Calculated properties

[optB88-vdW] AlB₂N₃ [Cmc2₁, orthorhombic], at 12 GPa: V/N = 7 A^3/atom
[PBEsol] LuCuSe₂ [C2/m, monoclinic]: V/N = 21 A^3/atom
[LDA] Au4Mg3In5 [P-43m]: V/N = 22 A^3/atom
[HSE06] BaSr [P3̄m1, trigonal]: V/N = 63 A^3/atom
[PET-OMAD-S (machine-learned potential)] Pt3In4 [Cmmm]: V/N = 19 A^3/atom
[HSE06] Ta₂Pd [P4/nmm, tetragonal], at 2 GPa: V/N = 17 A^3/atom
[r2SCAN] TiTaWAl [Pmmm, orthorhombic]: V/N = 16 A^3/atom
[SevenNet-0 (machine-learned potential)] MAX-phase V₂CGe: V/N = 12 A^3/atom
[HSEsol+SOC] KZrO₃ [C2/m, monoclinic]: V/N = 14 A^3/atom
[PET-MAD-S 1.6 (machine-learned potential)] ε-dititanium nitride: V/N = 12 A^3/atom; vs expt.: volume 12.37 Å³/atom (diffraction)
[HSEsol] LiSc₂In [Cmcm, orthorhombic]: V/N = 21 A^3/atom
[SG4] K₂HgSnSe₄ [I4̄2m, tetragonal], under biaxial strain of +3% in the (001) plane: V/N = 29 A^3/atom; vs expt.: unstrained K2HgSnSe4 (I-42m): volume 28.27 Å³/atom (diffraction)